First-principles data

Within r2SCAN with the RPA's correction, a neutral vacancy on the O sublattice (V_{O}) in AsCu2O4 (I4_1/amd, tetragonal) is found to have a RPA-corrected E_f(V_O) of 2.15 eV.

Within r2SCAN, Al12O17 (P6_3/mmc, hexagonal) is found to have an enthalpy of formation of -3.1 eV/atom.

Pb4La4Th5O20 (Cmcm) was studied in r2SCAN, where its enthalpy of formation equals -3.3 eV/atom.

The (010) facet of AlCY (Cmcm, orthorhombic) (slab: large) was studied in r2SCAN, where its DFT-r2SCAN adsorption energy of atomic hydrogen equals -0.98 eV.

The (113) facet of Ir2Nb3Pt6W (Pmm2, orthorhombic) was studied in r2SCAN, where its E_surf equals 2.5 J/m2.

The (310) facet of Hf2Si2Ta (P4/mbm, tetragonal) was studied in r2SCAN, where its electron work function equals 4.2 eV.

The (010) facet of AcBr2F5Pb2 (C2/m, monoclinic) was studied in r2SCAN, where its E_surf equals 0.1 J/m2.

Within r2SCAN, Mo4TaTi (P4/mmm, tetragonal) is found to have an enthalpy of formation of -0.2 eV/atom.

The (110) surface of K3SbS3 (P213) was studied in r2SCAN+rVV10, where its E_surf equals 0.3 J/m2.

BiSbSnTe (R3m, rhombohedral) was studied in r2SCAN+rVV10, where its elongation ratio of the Wulff shape equals 1.

hcp Cd (spin-paired calculation) was studied in r2SCAN+rVV10, where its atomic volume equals 21 A^3/atom. In experiments on Cd (P63/mmc), the volume is 21.59 Å³/atom (diffraction).

Within r2SCAN, HoO8TlW2 (C2/c, monoclinic) is found to have an enthalpy of formation of -2.6 eV/atom.

ordered SnSe0.75S0.25 (Pm, monoclinic) was studied in r2SCAN+rVV10, where its shear modulus μ equals 20 GPa and its Young's modulus equals 50 GPa.

Within r2SCAN, InSn4Te2 (R3m, rhombohedral) is found to have a shear modulus μ of 17 GPa and a Young's modulus of 42 GPa.

BrC2Sc2W (P-6m2, hexagonal) was studied in r2SCAN, where its atomic volume equals 14 A^3/atom.

Within r2SCAN, the (103) facet of AuLaPtSn2 (P2_1/m, monoclinic) is found to have an electron work function of 4.1 eV.